Simulation summary

TiPd (P4/mmm) was studied in MACE-MPA-0 (machine-learned potential), where its volume equals 15.8 Å³ per atom. In the lab, TiPd (Pm-3m) shows a volume of 16.08 Å³/atom (diffraction). Hf3Zr3AuSn (R3) was studied in optB88-vdW (remark: doubtful: it includes the strain energy of another functional's geometry), where its energy relative to the composition-weighted average of Zr6AuSn and Hf6AuSn in their Pm-3 forms equals 3.486 meV/atom. MgZn3Se4 (P-43m) was studied in LDA, where its formation energy from the elements equals -0.74 eV/atom. Within r2SCAN, MgAgCl3 (R-3) is found to have an a-axis lattice constant of 6.522 angstrom, a lattice parameter c of 18.18 angstrom, a volumetric mass density of 3.549 g/cm^3, a mean nearest-neighbour distance of 2.527 angstrom, a d_min(Cl–first shell) of 2.500 angstrom and a longest Cl bond length in the first coordination shell of 2.634 angstrom.